Computed values

We ran PBE on Ca2VN3 (space group C2/c) and found that its computed E$_g$ is 1.74 eV.

We ran vdW-DF on NiSBr (space group Pmmn, #59) (using the CrSBr cell parameters) and found that its computed E$_g$ is 0.00 eV.

We ran B3LYP on Li$_2$BiNbO$_6$ (space group Amm2, #38) (+1.5% uniaxial strain parallel to [010]) and found that its computed E$_g$ is 2.12 eV.

We ran revPBE on Ta$_5$MoC$_3$N$_3$ (space group P3m1, #156) (+2% uniaxial strain parallel to [11-20]) and found that its computed E$_g$ is 0.00 eV.

When a 2D slab of SnS$_2$ (tin disulfide) is calculated with r2SCAN, the computed E$_g$ is 1.98 eV.

We ran HSE06 on HgBi2 (space group Fmmm) and found that its computed E$_g$ is 0.00 eV.

We ran r2SCAN on NaLiHgTe$_2$ (space group P-4m2, #115) and found that its computed E$_g$ is 0.81 eV.

When Ta$_2$TiVC$_4$ (space group Pmmm, #47) is calculated with rVV10, the computed E$_g$ is 0.00 eV.

When Ti$_2$NbN$_3$ (space group I4/mmm, #139) (biaxially strained by +2.25% in the (001) plane, cell otherwise fixed) is calculated with LDA, the computed E$_g$ is 0.00 eV.

When Cd3Pb5O8 (space group Imm2) is calculated with HSE06, the computed E$_g$ is 2.31 eV.

We ran HSE06@PBE on GeSi$_3$C$_4$ (space group P3m1, #156) (using the SnSi$_3$C$_4$ cell parameters) and found that its computed E$_g$ is 2.88 eV.

When ZnCdSe2 (space group P3m1) is calculated with HSE06, the computed E$_g$ is 1.65 eV. As measured, ZnCdSe2 (alloy, F-43m) has a band gap of 2.1 eV (experimental value quoted from Adachi's 2009 compilation).

We ran HSE06@PBE on MgCd$_2$ZnTe$_4$ (space group P3m1, #156) and found that its computed E$_g$ is 1.80 eV.

We ran PBE+D3(BJ) on W$_2$S$_3$Se (space group P-3m1, #164) (-1.2% (0001) biaxial strain) and found that its computed E$_g$ is 0.71 eV.

When CuAu-ordered GaAlN$_2$ (-1% (001) biaxial strain) is calculated with SCAN, the computed E$_g$ is 3.36 eV.

When a 2D slab of In$_2$SeS is calculated with LDA (remark: doubtful: the result may owe much to the strain of another method's geometry), the computed E$_g$ is 1.39 eV.

We ran PBE on NbMoSe2Te2 (space group P2/m) and found that its computed E$_g$ is 0.00 eV.

We ran r2SCAN+rVV10 on In$_2$FeF$_4$ (space group I4/mmm, #139) and found that its computed E$_g$ is 0.00 eV.

When 2H-tungsten ditelluride (space group P6$_3$/mmc, #194) is calculated with PBE0@PBE, the computed E$_g$ is 1.80 eV. In experiments on WTe2 (6-layer polytype, Pmn21), the band gap is 0.03 eV (film, doped, 2 layers, 10 K, ARPES).

When ZrSi$_2$O$_6$ (space group C222, #21) (using the GeSi$_2$O$_6$ cell parameters) is calculated with HSE06@PBE, the computed E$_g$ is 6.23 eV.

We ran RPBE+D3 on Bi$_5$SbTe$_6$ (space group P3m1, #156) (+1.5% (0001) biaxial strain) (remark: doubtful: so small a gap may close between the k-points) and found that its computed E$_g$ is 0.03 eV.

When RuFeAl2 (space group P4/mmm) (at 4 GPa) is calculated with r2SCAN, the computed E$_g$ is 0.00 eV.

We ran PBEsol on Zr3TiO8 (space group Amm2) and found that its computed E$_g$ is 2.72 eV.

When Cd$_2$SeS (space group R3m, #160) is calculated with HSE06@PBE, the computed E$_g$ is 1.41 eV.

When HCoO2 (space group Pnnm) is calculated with HSE03, the computed E$_g$ is 3.13 eV.

We ran PBEsol+D3(BJ) on BaTl$_2$ (space group P6$_3$/mmc, #194) (+1.5% (0001) biaxial strain) and found that its computed E$_g$ is 0.00 eV.

When Ga6Te2Se3S (space group Cm) is calculated with HSE06@PBE, the computed E$_g$ is 1.48 eV.

When Sr2ZrGeO6 (space group Fm-3m) (on the lattice of Sr2ZrSnO6) is calculated with HSE06@PBE, the computed E$_g$ is 5.15 eV.

When CaSO$_4$ (calcium sulfate) (space group F-43m, #216) (+2% uniaxial strain parallel to [111]) is calculated with HSE06, the computed E$_g$ is 6.53 eV.

We ran HSE06@PBE on 3R-MoSSe and found that its computed E$_g$ is 1.11 eV. When MoSSe (P3m1) is measured, the band gap is 1.96 eV (film, 1 layer, 13 K, scanning tunnelling spectroscopy).

We ran r2SCAN on Al2TeS (space group Fmmm) and found that its computed E$_g$ is 0.00 eV.

When Pb3ZrTi2O9 (space group P4/mmm) is calculated with HSEsol, the computed E$_g$ is 2.87 eV.